| Formula | Space group | Case | Functional | Remark | Highest phonon wavenumber at q = 0 (without LO–TO splitting) [cm^-1] | experiment |
|---|---|---|---|---|---|---|
| PtPd$_4$RuSi$_3$ | Pm | - | SevenNet-0 (machine-learned potential) | without LO-TO splitting | 341 | - |
| HfAgSn | P$\bar{6}$2m | - | PET-OMAD-S (machine-learned potential) | without LO-TO splitting | 197 | - |
| Ni9Pt2Co | P4/mmm | - | EAM (force field) | without LO-TO splitting | 305 | - |
| Sc$_4$CdSnC$_2$ | P$\bar{6}$m2 | - | SevenNet-l3i5 (machine-learned potential) | without LO-TO splitting | 504 | - |
| ZrGeSi$_4$O$_{12}$ | C2 | - | MACE-MPA-0+D3(BJ) (machine-learned potential) | without LO-TO splitting | 1073 | - |
| wurtzite GaAs | P63mc | -2.4% uniaxial strain along [1-100] | DFT (PBEsol) | without LO-TO splitting | 274 | GaAs (P63mc): highest zone-centre phonon = 267 cm⁻¹ (nanostructure, Raman scattering at room temperature) |
| AlB2-type MgB$_2$ | - | - | DFT (PBEsol) | without LO-TO splitting | 692 | - |
| Cd$_5$ZnS$_6$ | P3m1 | +1% biaxial strain in the (0001) plane, other dimensions held | DFT (PBEsol) | without LO-TO splitting | 313 | - |
| ThO$_2$ | Fm$\bar{3}$m | -2% biaxial strain in the (001) plane | r2SCAN meta-GGA | without LO-TO splitting | 483 | ThO2 (Fm-3m): highest zone-centre phonon = 466 cm⁻¹ (by Raman spectroscopy, on a single crystal) |
| In$_2$AlP$_2$As | P3m1 | - | DFT (PBEsol) | without LO-TO splitting | 370 | - |
| AuMnC2O6 | R-3 | - | PET-OMat-S (machine-learned potential) | without LO-TO splitting | 1327 | - |
| erniggliite (Tl$_2$As$_2$SnS$_6$) | - | - | DFT (PBEsol) | without LO-TO splitting | 384 | - |